NbCoPb (space group F-43m), (110) face, slab thickness = 4.2 Å by PBEsol => work function Φ 4.22 eV
TaWMo (space group I4mm), (100) face, slab thickness = 7.9 Å by PBE => work function Φ 3.38 eV
In2Bi (space group P-6m2), (11-20) face, slab thickness = 8.1 Å by PBE => work function Φ 3.53 eV
IrPtO4 (space group Cmmm), (100) face, slab thickness = 12.9 Å by PBE => work function Φ 6.74 eV
dititanium oxide, (10-11) thin film, ca. 11 Å thick, outermost titanium exchanged for cobalt by r²SCAN => work function Φ 4.23 eV
B1 yttrium arsenide, (001) face, slab thickness = 8.7 Å by PBEsol (remark: doubtful) => work function Φ 3.82 eV
MoRh (space group P-6m2), (11-20) face, slab thickness = 6.9 Å by PBE => work function Φ 4.29 eV
hafnium ditelluride (space group P63mc), atomically thin sheet, thickness 1 layer by vdW-DF-C09 => work function Φ 4.84 eV
Cu (space group Fm-3m), (111) surface, 8.4 Å film by r²SCAN => work function Φ 4.78 eV [lab value: work function = 4.94 eV (fcc, (111) face, photoemission spectral width with He I)]
Co (space group Fm-3m), (110) surface, 6.1 Å film by PBE => work function Φ 3.51 eV [lab value: Co (fcc, Fm-3m): work function = 5 eV]
Ta2CS (space group R-3m), (11-20) surface, 8.1 Å film by PBE => work function Φ 4.15 eV
RuPdGe2 (space group P21), (100) surface, 9.7 Å film by PBEsol => work function Φ 4.49 eV
WGeSi (space group I4mm), (100) face, slab thickness = 9.9 Å by LDA => work function Φ 4.83 eV
RuCoNiSi6 (space group Imm2), (100) surface, 5.7 Å film by r²SCAN => work function Φ 4.90 eV
ZrTiSi4 (space group F222), (110) face, slab thickness = 4.3 Å by PBE => work function Φ 3.56 eV
InBi, (100) film, about 12 Å thick, with Sb for the outermost Bi by PBE => work function Φ 4.16 eV
copper monotelluride, atomically thin sheet by rev-vdW-DF2 => work function Φ 4.70 eV
LaScSi (space group I4/mmm), (100) face, slab thickness = 8.7 Å by PBE => work function Φ 2.97 eV
Ta3Nb2 (space group C2/m), (001) surface, 10.3 Å film by r²SCAN+rVV10 => work function Φ 3.80 eV
Ta2NbTe6 (space group C2/m), (010) face, slab thickness = 3.6 Å by PBEsol => work function Φ 4.81 eV
RuCoAl (space group I4mm), (100) face, slab thickness = 4.3 Å by PBEsol => work function Φ 4.30 eV
tungsten (space group Im-3m), (111) face, slab thickness = 21.1 Å by r²SCAN+SOC => work function Φ 4.27 eV [lab value: work function = 4.43 eV (single crystal, (111) face, from emission characteristics)]
L12 Pd3Au (space group Pm-3m), (111) face, slab thickness = 9.1 Å by LDA => work function Φ 5.72 eV
hcp Rh (space group P63/mmc), (0001) surface, 17.5 Å film by PBEsol => work function Φ 5.36 eV [lab value: Rh (fcc, Fm-3m): work function = 4.75 eV (polycrystal)]
Ni3Al4 (space group C2/m), (001) surface, 13.7 Å film by PBE => work function Φ 4.39 eV
B2 rhodium aluminide, (110) face, slab thickness = 17.0 Å by PBE => work function Φ 4.90 eV
RhIrO4 (space group Cmmm), (010) surface, 9.5 Å film by PBEsol => work function Φ 6.19 eV
MoSTe (space group P-3m1), sheet, 3 layers by LDA (remark: doubtful) => work function Φ 3.72 eV
MoSi (space group P213), (001) face, slab thickness = 9.8 Å by r²SCAN => work function Φ 4.12 eV
W4Mo (space group Fmmm), (010) face, slab thickness = 6.7 Å by PBEsol => work function Φ 4.94 eV
B2 ScCu, (110) face, slab thickness = 9.2 Å by PBE => work function Φ 3.52 eV
In6Al (space group C2/m), (100) face, slab thickness = 5.8 Å by rev-vdW-DF2 => work function Φ 4.12 eV